First-principles data

Ca₃Sc₂O₆ (I4/mmm), in the Ca₃Al₂O₆ lattice / hybrid DFT (HSE06) / calculated smallest direct gap 4.580 eV
D019 Fe₃Sn, ε_biax = -1.2% in the (0001) plane / DFT (r2SCAN) / volume 14 Å³/atom; vs observed: unstrained Fe3Sn (P63/mmc): volume = 13.98 Å³/atom (diffraction)
Si2GeSn (Fmm2), +1.5% uniaxial strain along [001] / PBE0 (remark: doubtful: the k-mesh, or the interpolation on it, may be too coarse) / energy relative to the unstrained cell 1.954 meV/atom / uniaxial stress, positive in tension 1.947 GPa
TiVCr₄ (F4̄3m), in the TiTaCr₄ lattice / DFT (LDA) / calculated band gap 0.0 eV
Ag₂ZnVTe₄ (I4̄) / DFT (r2SCAN) / density of states within about 0.2 eV of the Fermi level 0.308 states/eV per atom / spin polarisation near the Fermi level 94.51 % / largest spin moment on one atom 1.599 μB
C2H3AgClN (P21/m), at 3 GPa / r2SCAN+D3(BJ) / lowest optical phonon at the zone centre (negative if imaginary) 33.42 cm⁻¹
Al₇P₄As₃ (R3m) / DFT (LDA) / hole mass (harmonic mean over directions) 0.308 m_e
TiCr₅ (C2/m) / DFT (r2SCAN) (remark: without LO-TO splitting) / top optical phonon 364 cm-1
TiPtS₃Se (P3m1), ε_biax = +0.8% in the (0001) plane / DFT (LDA) / calculated band gap 0.0 eV
Cu₅Al₃ (Cmmm) / DFT-PBEsol / lowest optical phonon at the zone centre (negative if imaginary) 65.32 cm⁻¹
ordered Sn₀.₃Si₀.₇ (R3m) / DFT-PBEsol / density 3.823 g/cm³ / mean distance to the nearest neighbour 2.414 Å / lattice constant a 4.077 Å / lattice constant c 50.03 Å / mean distance from the Sn site to its 4 nearest neighbours 2.589 Å
Zr₂RuIn (P4/mmm), 16 GPa / vdW-DF2 / lowest optical phonon at the zone centre (negative if imaginary) 102.5 cm⁻¹
Au₄AgSn₃ (Pmm2), +2% axial strain in the [001] direction / optB88-vdW (remark: doubtful: it relaxed to a cell whose proportions differ from the given one's by over 8%) / calculated band gap 0.0 eV
ordered K₀.₅Na₀.₅Mg₀.₂₅Zn₀.₇₅P (Fmm2), +1% axial strain in the [100] direction / hybrid DFT (HSE06) / calculated band gap 1.6 eV
LiGaSSe (I2₁2₁2₁), ε_biax = -1% in the (010) plane / r2SCANh / calculated smallest direct gap 3.826 eV / energy relative to the unstrained cell 0.949 meV/atom / mean in-plane stress, positive in tension -0.717 GPa
Na2Au2Ba2TeSe3 (P1) / PET-OMat-S (machine-learned potential) / transverse speed of sound in a polycrystal 1.326 km/s / elastic Debye temperature 138.8 K